TiRu2Ge (P4/mmm) was studied in r²SCAN (remark: without scattering by electrons; metallic, and in good metals electrons carry most of the heat; the lattice part leaves out scattering by electrons, so may be too high), where its phononic thermal conductivity κph parallel to the crystallographic a axis at 300 K from the BTE at the r2SCAN level equals 18.18 W/(m·K), its BTE-calculated b-direction phonon thermal conductivity κph at 300 K in r2SCAN equals 18.18 W/(m·K), its c-axis κ_lat at 300 K from first-principles Boltzmann transport (r²SCAN) equals 12.75 W/(m·K), its isotope-pure κph at T = 300 K, averaged over directions (BTE, r2SCAN) equals 18.96 W/(m·K) and its r2SCAN-BTE phonon thermal conductivity at 300 K, maximised over all directions equals 18.18 W/(m·K). In experiments on TiRu2Ge (Fm-3m), the thermal conductivity is 11.2 W/(m K) (polycrystal, 300 K, less the electrons' part, PPMS thermal transport). MgCo2O4 (P2/m) was studied in r²SCAN, where its phononic thermal conductivity κph parallel to the crystallographic a axis at 300 K from the BTE at the r2SCAN level equals 34.96 W/(m·K), its BTE-calculated b-direction phonon thermal conductivity κph at 300 K in r2SCAN equals 47.10 W/(m·K), its c-axis κ_lat at 300 K from first-principles Boltzmann transport (r²SCAN) equals 15.33 W/(m·K), its MFP below which phonons contribute 50% of κ_lat at 300 K (r²SCAN, BTE) equals 37.7 nm, its isotope-pure κph at T = 300 K, averaged over directions (BTE, r2SCAN) equals 32.11 W/(m·K) and its four-phonon (4ph) share of scattering among the phonons responsible for heat transport at 300 K from the Peierls–Boltzmann equation in r2SCAN equals 4.2 %. Be3ZnSe4 (P-43m) was studied in r²SCAN, where its phononic thermal conductivity κph parallel to the crystallographic a axis at 300 K from the BTE at the r2SCAN level equals 28.81 W/(m·K), its BTE-calculated b-direction phonon thermal conductivity κph at 300 K in r2SCAN equals 28.81 W/(m·K), its c-axis κ_lat at 300 K from first-principles Boltzmann transport (r²SCAN) equals 28.81 W/(m·K), its MFP below which phonons contribute 50% of κ_lat at 300 K (r²SCAN, BTE) equals 166.9 nm, its isotope-pure κph at T = 300 K, averaged over directions (BTE, r2SCAN) equals 33.06 W/(m·K) and its four-phonon (4ph) share of scattering among the phonons responsible for heat transport at 300 K from the Peierls–Boltzmann equation in r2SCAN equals 6.1 %. InO (indium monoxide) (I4/mmm) was studied in r²SCAN, where its phononic thermal conductivity κph parallel to the crystallographic a axis at 300 K from the BTE at the r2SCAN level equals 25.16 W/(m·K), its BTE-calculated b-direction phonon thermal conductivity κph at 300 K in r2SCAN equals 25.16 W/(m·K), its c-axis κ_lat at 300 K from first-principles Boltzmann transport (r²SCAN) equals 20.37 W/(m·K), its MFP below which phonons contribute 50% of κ_lat at 300 K (r²SCAN, BTE) equals 122.0 nm, its isotope-pure κph at T = 300 K, averaged over directions (BTE, r2SCAN) equals 23.59 W/(m·K) and its four-phonon (4ph) share of scattering among the phonons responsible for heat transport at 300 K from the Peierls–Boltzmann equation in r2SCAN equals 6.1 %. ZnGeO3 (Pnma) was studied in r²SCAN, where its phononic thermal conductivity κph parallel to the crystallographic a axis at 300 K from the BTE at the r2SCAN level equals 7.21 W/(m·K), its BTE-calculated b-direction phonon thermal conductivity κph at 300 K in r2SCAN equals 7.14 W/(m·K), its c-axis κ_lat at 300 K from first-principles Boltzmann transport (r²SCAN) equals 6.47 W/(m·K), its MFP below which phonons contribute 50% of κ_lat at 300 K (r²SCAN, BTE) equals 30.8 nm, its isotope-pure κph at T = 300 K, averaged over directions (BTE, r2SCAN) equals 7.06 W/(m·K) and its four-phonon (4ph) share of scattering among the phonons responsible for heat transport at 300 K from the Peierls–Boltzmann equation in r2SCAN equals 14.0 %. Within r²SCAN, Sc2Ba3F12 (P4/mbm) is found to have a phononic thermal conductivity κph parallel to the crystallographic a axis at 300 K from the BTE at the r2SCAN level of 1.80 W/(m·K), a BTE-calculated b-direction phonon thermal conductivity κph at 300 K in r2SCAN of 1.80 W/(m·K), a c-axis κ_lat at 300 K from first-principles Boltzmann transport (r²SCAN) of 2.05 W/(m·K), a MFP below which phonons contribute 50% of κ_lat at 300 K (r²SCAN, BTE) of 13.6 nm, an isotope-pure κph at T = 300 K, averaged over directions (BTE, r2SCAN) of 1.89 W/(m·K) and a four-phonon (4ph) share of scattering among the phonons responsible for heat transport at 300 K from the Peierls–Boltzmann equation in r2SCAN of 8.0 %. GaN (gallium nitride) (P42/mnm) was studied in r²SCAN, where its phononic thermal conductivity κph parallel to the crystallographic a axis at 300 K from the BTE at the r2SCAN level equals 134.69 W/(m·K), its BTE-calculated b-direction phonon thermal conductivity κph at 300 K in r2SCAN equals 134.69 W/(m·K), its c-axis κ_lat at 300 K from first-principles Boltzmann transport (r²SCAN) equals 183.46 W/(m·K), its MFP below which phonons contribute 50% of κ_lat at 300 K (r²SCAN, BTE) equals 702.5 nm, its isotope-pure κph at T = 300 K, averaged over directions (BTE, r2SCAN) equals 162.32 W/(m·K) and its four-phonon (4ph) share of scattering among the phonons responsible for heat transport at 300 K from the Peierls–Boltzmann equation in r2SCAN equals 4.5 %. Experimentally, GaN (P63mc) has a thermal conductivity of 2 W/(cm K) (single crystal, 1e+18 carriers per cm³, in the basal plane, 298 K, n-type, laser flash). Experimentally, GaN (wurtzite, P63mc) has a thermal conductivity of 225 W/(m K) (along c, low defect density, natural isotopes). Within r²SCAN, Bi6TeO12 (P-1) is found to have a phononic thermal conductivity κph parallel to the crystallographic a axis at 300 K from the BTE at the r2SCAN level of 1.10 W/(m·K), a BTE-calculated b-direction phonon thermal conductivity κph at 300 K in r2SCAN of 1.36 W/(m·K), a c-axis κ_lat at 300 K from first-principles Boltzmann transport (r²SCAN) of 1.22 W/(m·K), a MFP below which phonons contribute 50% of κ_lat at 300 K (r²SCAN, BTE) of 8.5 nm, an isotope-pure κph at T = 300 K, averaged over directions (BTE, r2SCAN) of 1.26 W/(m·K) and a four-phonon (4ph) share of scattering among the phonons responsible for heat transport at 300 K from the Peierls–Boltzmann equation in r2SCAN of 14.0 %. CuBS2 (I-42d) was studied in r²SCAN, where its phononic thermal conductivity κph parallel to the crystallographic a axis at 300 K from the BTE at the r2SCAN level equals 10.99 W/(m·K), its BTE-calculated b-direction phonon thermal conductivity κph at 300 K in r2SCAN equals 10.99 W/(m·K), its c-axis κ_lat at 300 K from first-principles Boltzmann transport (r²SCAN) equals 12.80 W/(m·K), its MFP below which phonons contribute 50% of κ_lat at 300 K (r²SCAN, BTE) equals 220.7 nm, its isotope-pure κph at T = 300 K, averaged over directions (BTE, r2SCAN) equals 11.76 W/(m·K) and its four-phonon (4ph) share of scattering among the phonons responsible for heat transport at 300 K from the Peierls–Boltzmann equation in r2SCAN equals 8.1 %. Ta2Sr3O8 (C2/c) was studied in r²SCAN, where its phononic thermal conductivity κph parallel to the crystallographic a axis at 300 K from the BTE at the r2SCAN level equals 3.96 W/(m·K), its BTE-calculated b-direction phonon thermal conductivity κph at 300 K in r2SCAN equals 3.58 W/(m·K), its c-axis κ_lat at 300 K from first-principles Boltzmann transport (r²SCAN) equals 4.45 W/(m·K), its MFP below which phonons contribute 50% of κ_lat at 300 K (r²SCAN, BTE) equals 55.4 nm, its isotope-pure κph at T = 300 K, averaged over directions (BTE, r2SCAN) equals 3.99 W/(m·K) and its four-phonon (4ph) share of scattering among the phonons responsible for heat transport at 300 K from the Peierls–Boltzmann equation in r2SCAN equals 4.2 %. CdBeGe2P4 (I-4) was studied in r²SCAN, where its phononic thermal conductivity κph parallel to the crystallographic a axis at 300 K from the BTE at the r2SCAN level equals 21.45 W/(m·K), its BTE-calculated b-direction phonon thermal conductivity κph at 300 K in r2SCAN equals 21.45 W/(m·K), its c-axis κ_lat at 300 K from first-principles Boltzmann transport (r²SCAN) equals 17.59 W/(m·K), its MFP below which phonons contribute 50% of κ_lat at 300 K (r²SCAN, BTE) equals 398.9 nm, its isotope-pure κph at T = 300 K, averaged over directions (BTE, r2SCAN) equals 21.83 W/(m·K) and its four-phonon (4ph) share of scattering among the phonons responsible for heat transport at 300 K from the Peierls–Boltzmann equation in r2SCAN equals 6.4 %. WCrO4 (P-1) was studied in r²SCAN (remark: without scattering by spins), where its phononic thermal conductivity κph parallel to the crystallographic a axis at 300 K from the BTE at the r2SCAN level equals 21.61 W/(m·K), its BTE-calculated b-direction phonon thermal conductivity κph at 300 K in r2SCAN equals 24.71 W/(m·K), its c-axis κ_lat at 300 K from first-principles Boltzmann transport (r²SCAN) equals 24.97 W/(m·K), its isotope-pure κph at T = 300 K, averaged over directions (BTE, r2SCAN) equals 24.03 W/(m·K) and its r2SCAN-BTE phonon thermal conductivity at 300 K, maximised over all directions equals 26.03 W/(m·K). ordered GeSe0.75S0.25 (P-1) was studied in r2SCAN+D4, where its phononic thermal conductivity κph parallel to the crystallographic a axis at 300 K from the BTE at the r2SCAN level equals 4.68 W/(m·K), its BTE-calculated b-direction phonon thermal conductivity κph at 300 K in r2SCAN equals 4.86 W/(m·K), its c-axis κ_lat at 300 K from first-principles Boltzmann transport (r²SCAN) equals 1.97 W/(m·K), its four-phonon (4ph) share of scattering among the phonons responsible for heat transport at 300 K from the Peierls–Boltzmann equation in r2SCAN equals 11.0 %, its MFP below which phonons contribute 50% of κ_lat at 300 K (r²SCAN, BTE) equals 34.0 nm and its isotope-pure κph at T = 300 K, averaged over directions (BTE, r2SCAN) equals 4.03 W/(m·K). MnMgTeO6 (P-31c) was studied in r²SCAN (remark: without scattering by spins), where its phononic thermal conductivity κph parallel to the crystallographic a axis at 300 K from the BTE at the r2SCAN level equals 16.26 W/(m·K), its BTE-calculated b-direction phonon thermal conductivity κph at 300 K in r2SCAN equals 16.26 W/(m·K), its c-axis κ_lat at 300 K from first-principles Boltzmann transport (r²SCAN) equals 6.36 W/(m·K), its isotope-pure κph at T = 300 K, averaged over directions (BTE, r2SCAN) equals 13.28 W/(m·K) and its r2SCAN-BTE phonon thermal conductivity at 300 K, maximised over all directions equals 16.26 W/(m·K). Within r2SCAN+rVV10, SnSr3I2 (Fddd) is found to have a phononic thermal conductivity κph parallel to the crystallographic a axis at 300 K from the BTE at the r2SCAN level of 0.58 W/(m·K), a BTE-calculated b-direction phonon thermal conductivity κph at 300 K in r2SCAN of 0.55 W/(m·K), a c-axis κ_lat at 300 K from first-principles Boltzmann transport (r²SCAN) of 0.57 W/(m·K), a MFP below which phonons contribute 50% of κ_lat at 300 K (r²SCAN, BTE) of 17.2 nm, an isotope-pure κph at T = 300 K, averaged over directions (BTE, r2SCAN) of 0.57 W/(m·K) and a four-phonon (4ph) share of scattering among the phonons responsible for heat transport at 300 K from the Peierls–Boltzmann equation in r2SCAN of 14.9 %. ordered Mg0.2Cd0.8Se (I-4) was studied in r2SCAN+rVV10, where its phononic thermal conductivity κph parallel to the crystallographic a axis at 300 K from the BTE at the r2SCAN level equals 4.50 W/(m·K), its BTE-calculated b-direction phonon thermal conductivity κph at 300 K in r2SCAN equals 4.50 W/(m·K), its c-axis κ_lat at 300 K from first-principles Boltzmann transport (r²SCAN) equals 3.78 W/(m·K), its MFP below which phonons contribute 50% of κ_lat at 300 K (r²SCAN, BTE) equals 173.2 nm, its isotope-pure κph at T = 300 K, averaged over directions (BTE, r2SCAN) equals 4.31 W/(m·K) and its four-phonon (4ph) share of scattering among the phonons responsible for heat transport at 300 K from the Peierls–Boltzmann equation in r2SCAN equals 22.4 %. Sc2Zn2O5 (R3m) was studied in r²SCAN, where its phononic thermal conductivity κph parallel to the crystallographic a axis at 300 K from the BTE at the r2SCAN level equals 11.79 W/(m·K), its BTE-calculated b-direction phonon thermal conductivity κph at 300 K in r2SCAN equals 11.79 W/(m·K), its c-axis κ_lat at 300 K from first-principles Boltzmann transport (r²SCAN) equals 8.13 W/(m·K), its MFP below which phonons contribute 50% of κ_lat at 300 K (r²SCAN, BTE) equals 32.6 nm, its isotope-pure κph at T = 300 K, averaged over directions (BTE, r2SCAN) equals 10.75 W/(m·K) and its four-phonon (4ph) share of scattering among the phonons responsible for heat transport at 300 K from the Peierls–Boltzmann equation in r2SCAN equals 9.0 %. Within r2SCAN+rVV10, beta-indium monoselenide is found to have a phononic thermal conductivity κph parallel to the crystallographic a axis at 300 K from the BTE at the r2SCAN level of 12.11 W/(m·K), a BTE-calculated b-direction phonon thermal conductivity κph at 300 K in r2SCAN of 12.11 W/(m·K), a c-axis κ_lat at 300 K from first-principles Boltzmann transport (r²SCAN) of 1.68 W/(m·K), a MFP below which phonons contribute 50% of κ_lat at 300 K (r²SCAN, BTE) of 98.6 nm, an isotope-pure κph at T = 300 K, averaged over directions (BTE, r2SCAN) of 8.80 W/(m·K) and a four-phonon (4ph) share of scattering among the phonons responsible for heat transport at 300 K from the Peierls–Boltzmann equation in r2SCAN of 16.0 %. Experiment gives InSe (R3m) a thermal conductivity of 8.5 W/(m K) (in the basal plane, 295 K, beam-offset time-domain thermoreflectance). Experiment gives InSe (γ, R3m) a thermal conductivity of 1.74 W/(m K) (along c). Within r²SCAN, Al2Si2O7 (Fdd2) is found to have a phononic thermal conductivity κph parallel to the crystallographic a axis at 300 K from the BTE at the r2SCAN level of 18.24 W/(m·K), a BTE-calculated b-direction phonon thermal conductivity κph at 300 K in r2SCAN of 20.89 W/(m·K), a c-axis κ_lat at 300 K from first-principles Boltzmann transport (r²SCAN) of 26.04 W/(m·K), a MFP below which phonons contribute 50% of κ_lat at 300 K (r²SCAN, BTE) of 153.0 nm, an isotope-pure κph at T = 300 K, averaged over directions (BTE, r2SCAN) of 21.77 W/(m·K) and a four-phonon (4ph) share of scattering among the phonons responsible for heat transport at 300 K from the Peierls–Boltzmann equation in r2SCAN of 5.3 %. Within r2SCAN+rVV10, VS3 (P21/m) (remark: without scattering by spins) is found to have a phononic thermal conductivity κph parallel to the crystallographic a axis at 300 K from the BTE at the r2SCAN level of 9.37 W/(m·K), a BTE-calculated b-direction phonon thermal conductivity κph at 300 K in r2SCAN of 13.49 W/(m·K), a c-axis κ_lat at 300 K from first-principles Boltzmann transport (r²SCAN) of 1.38 W/(m·K), an isotope-pure κph at T = 300 K, averaged over directions (BTE, r2SCAN) of 8.09 W/(m·K) and a r2SCAN-BTE phonon thermal conductivity at 300 K, maximised over all directions of 13.49 W/(m·K). Within r²SCAN, Al2MgGeN4 (I-42m) is found to have a phononic thermal conductivity κph parallel to the crystallographic a axis at 300 K from the BTE at the r2SCAN level of 93.58 W/(m·K), a BTE-calculated b-direction phonon thermal conductivity κph at 300 K in r2SCAN of 93.58 W/(m·K), a c-axis κ_lat at 300 K from first-principles Boltzmann transport (r²SCAN) of 89.98 W/(m·K), a MFP below which phonons contribute 50% of κ_lat at 300 K (r²SCAN, BTE) of 192.2 nm, an isotope-pure κph at T = 300 K, averaged over directions (BTE, r2SCAN) of 104.70 W/(m·K) and a four-phonon (4ph) share of scattering among the phonons responsible for heat transport at 300 K from the Peierls–Boltzmann equation in r2SCAN of 1.5 %. ilmenite-type ZnSiO3 (R-3) was studied in r²SCAN, where its phononic thermal conductivity κph parallel to the crystallographic a axis at 300 K from the BTE at the r2SCAN level equals 14.60 W/(m·K), its BTE-calculated b-direction phonon thermal conductivity κph at 300 K in r2SCAN equals 14.60 W/(m·K), its c-axis κ_lat at 300 K from first-principles Boltzmann transport (r²SCAN) equals 8.47 W/(m·K), its MFP below which phonons contribute 50% of κ_lat at 300 K (r²SCAN, BTE) equals 47.6 nm, its isotope-pure κph at T = 300 K, averaged over directions (BTE, r2SCAN) equals 12.86 W/(m·K) and its four-phonon (4ph) share of scattering among the phonons responsible for heat transport at 300 K from the Peierls–Boltzmann equation in r2SCAN equals 8.4 %. Cs3AsTe3 (P21/c) was studied in r2SCAN+rVV10, where its phononic thermal conductivity κph parallel to the crystallographic a axis at 300 K from the BTE at the r2SCAN level equals 0.24 W/(m·K), its BTE-calculated b-direction phonon thermal conductivity κph at 300 K in r2SCAN equals 0.22 W/(m·K), its c-axis κ_lat at 300 K from first-principles Boltzmann transport (r²SCAN) equals 0.26 W/(m·K), its MFP below which phonons contribute 50% of κ_lat at 300 K (r²SCAN, BTE) equals 5.2 nm, its isotope-pure κph at T = 300 K, averaged over directions (BTE, r2SCAN) equals 0.24 W/(m·K) and its four-phonon (4ph) share of scattering among the phonons responsible for heat transport at 300 K from the Peierls–Boltzmann equation in r2SCAN equals 12.3 %. AlRb5O4 (Pca21) was studied in r²SCAN, where its phononic thermal conductivity κph parallel to the crystallographic a axis at 300 K from the BTE at the r2SCAN level equals 0.56 W/(m·K), its BTE-calculated b-direction phonon thermal conductivity κph at 300 K in r2SCAN equals 0.37 W/(m·K), its c-axis κ_lat at 300 K from first-principles Boltzmann transport (r²SCAN) equals 0.70 W/(m·K), its MFP below which phonons contribute 50% of κ_lat at 300 K (r²SCAN, BTE) equals 10.8 nm, its isotope-pure κph at T = 300 K, averaged over directions (BTE, r2SCAN) equals 0.55 W/(m·K) and its four-phonon (4ph) share of scattering among the phonons responsible for heat transport at 300 K from the Peierls–Boltzmann equation in r2SCAN equals 10.8 %. Within r²SCAN, antipolar orthorhombic zirconia is found to have a phononic thermal conductivity κph parallel to the crystallographic a axis at 300 K from the BTE at the r2SCAN level of 11.76 W/(m·K), a BTE-calculated b-direction phonon thermal conductivity κph at 300 K in r2SCAN of 9.39 W/(m·K), a c-axis κ_lat at 300 K from first-principles Boltzmann transport (r²SCAN) of 11.46 W/(m·K), a MFP below which phonons contribute 50% of κ_lat at 300 K (r²SCAN, BTE) of 46.3 nm, an isotope-pure κph at T = 300 K, averaged over directions (BTE, r2SCAN) of 11.02 W/(m·K) and a four-phonon (4ph) share of scattering among the phonons responsible for heat transport at 300 K from the Peierls–Boltzmann equation in r2SCAN of 2.4 %. When ZrO2 (cubic, Fm-3m) is measured, the thermal conductivity is 2 W/(m K) (ceramic). When ZrO2 (phase not stated) is measured, the thermal conductivity is 2.1 W/(m K) (ceramic, 298 K). Zr4O5N2 (I4cm) was studied in r²SCAN, where its phononic thermal conductivity κph parallel to the crystallographic a axis at 300 K from the BTE at the r2SCAN level equals 6.53 W/(m·K), its BTE-calculated b-direction phonon thermal conductivity κph at 300 K in r2SCAN equals 6.53 W/(m·K), its c-axis κ_lat at 300 K from first-principles Boltzmann transport (r²SCAN) equals 6.96 W/(m·K), its MFP below which phonons contribute 50% of κ_lat at 300 K (r²SCAN, BTE) equals 80.0 nm, its isotope-pure κph at T = 300 K, averaged over directions (BTE, r2SCAN) equals 6.70 W/(m·K) and its four-phonon (4ph) share of scattering among the phonons responsible for heat transport at 300 K from the Peierls–Boltzmann equation in r2SCAN equals 5.2 %. Sc2SrSe4 (P2/m) was studied in r2SCAN+rVV10, where its phononic thermal conductivity κph parallel to the crystallographic a axis at 300 K from the BTE at the r2SCAN level equals 4.43 W/(m·K), its BTE-calculated b-direction phonon thermal conductivity κph at 300 K in r2SCAN equals 5.64 W/(m·K), its c-axis κ_lat at 300 K from first-principles Boltzmann transport (r²SCAN) equals 3.12 W/(m·K), its MFP below which phonons contribute 50% of κ_lat at 300 K (r²SCAN, BTE) equals 20.9 nm, its isotope-pure κph at T = 300 K, averaged over directions (BTE, r2SCAN) equals 4.37 W/(m·K) and its four-phonon (4ph) share of scattering among the phonons responsible for heat transport at 300 K from the Peierls–Boltzmann equation in r2SCAN equals 4.9 %. Within r²SCAN, Ga2ZnSiAs4 (I-42m) is found to have a phononic thermal conductivity κph parallel to the crystallographic a axis at 300 K from the BTE at the r2SCAN level of 25.07 W/(m·K), a BTE-calculated b-direction phonon thermal conductivity κph at 300 K in r2SCAN of 25.07 W/(m·K), a c-axis κ_lat at 300 K from first-principles Boltzmann transport (r²SCAN) of 24.34 W/(m·K), a MFP below which phonons contribute 50% of κ_lat at 300 K (r²SCAN, BTE) of 258.1 nm, an isotope-pure κph at T = 300 K, averaged over directions (BTE, r2SCAN) of 25.51 W/(m·K) and a four-phonon (4ph) share of scattering among the phonons responsible for heat transport at 300 K from the Peierls–Boltzmann equation in r2SCAN of 9.1 %. NbSiO4 (I41/amd) was studied in r²SCAN (remark: without scattering by spins), where its phononic thermal conductivity κph parallel to the crystallographic a axis at 300 K from the BTE at the r2SCAN level equals 17.94 W/(m·K), its BTE-calculated b-direction phonon thermal conductivity κph at 300 K in r2SCAN equals 17.94 W/(m·K), its c-axis κ_lat at 300 K from first-principles Boltzmann transport (r²SCAN) equals 27.94 W/(m·K), its isotope-pure κph at T = 300 K, averaged over directions (BTE, r2SCAN) equals 21.32 W/(m·K) and its r2SCAN-BTE phonon thermal conductivity at 300 K, maximised over all directions equals 27.94 W/(m·K). Within r²SCAN, CuAu-ordered CuInS2 (P-4m2) is found to have a phononic thermal conductivity κph parallel to the crystallographic a axis at 300 K from the BTE at the r2SCAN level of 10.00 W/(m·K), a BTE-calculated b-direction phonon thermal conductivity κph at 300 K in r2SCAN of 10.00 W/(m·K), a c-axis κ_lat at 300 K from first-principles Boltzmann transport (r²SCAN) of 8.54 W/(m·K), a MFP below which phonons contribute 50% of κ_lat at 300 K (r²SCAN, BTE) of 174.9 nm, an isotope-pure κph at T = 300 K, averaged over directions (BTE, r2SCAN) of 9.57 W/(m·K) and a four-phonon (4ph) share of scattering among the phonons responsible for heat transport at 300 K from the Peierls–Boltzmann equation in r2SCAN of 22.8 %. Experimentally, CuInS2 (chalcopyrite, I-42d) has a thermal conductivity of 0.037 W/(cm K). 4H-aluminum nitride was studied in r²SCAN, where its phononic thermal conductivity κph parallel to the crystallographic a axis at 300 K from the BTE at the r2SCAN level equals 259.65 W/(m·K), its BTE-calculated b-direction phonon thermal conductivity κph at 300 K in r2SCAN equals 259.65 W/(m·K), its c-axis κ_lat at 300 K from first-principles Boltzmann transport (r²SCAN) equals 203.41 W/(m·K), its MFP below which phonons contribute 50% of κ_lat at 300 K (r²SCAN, BTE) equals 185.2 nm, its isotope-pure κph at T = 300 K, averaged over directions (BTE, r2SCAN) equals 241.20 W/(m·K) and its four-phonon (4ph) share of scattering among the phonons responsible for heat transport at 300 K from the Peierls–Boltzmann equation in r2SCAN equals 2.0 %. Measurements on AlN (wurtzite, P63mc) find a thermal conductivity of 2.5 W/(cm K) (single crystal, 300 K) and a thermal conductivity of 2.85 W/(cm K) (300 K, highest measured value). Within r²SCAN, W6BeO12 (P1) is found to have a phononic thermal conductivity κph parallel to the crystallographic a axis at 300 K from the BTE at the r2SCAN level of 20.18 W/(m·K), a BTE-calculated b-direction phonon thermal conductivity κph at 300 K in r2SCAN of 15.97 W/(m·K), a c-axis κ_lat at 300 K from first-principles Boltzmann transport (r²SCAN) of 21.40 W/(m·K), a MFP below which phonons contribute 50% of κ_lat at 300 K (r²SCAN, BTE) of 238.7 nm, an isotope-pure κph at T = 300 K, averaged over directions (BTE, r2SCAN) of 18.73 W/(m·K) and a four-phonon (4ph) share of scattering among the phonons responsible for heat transport at 300 K from the Peierls–Boltzmann equation in r2SCAN of 2.6 %.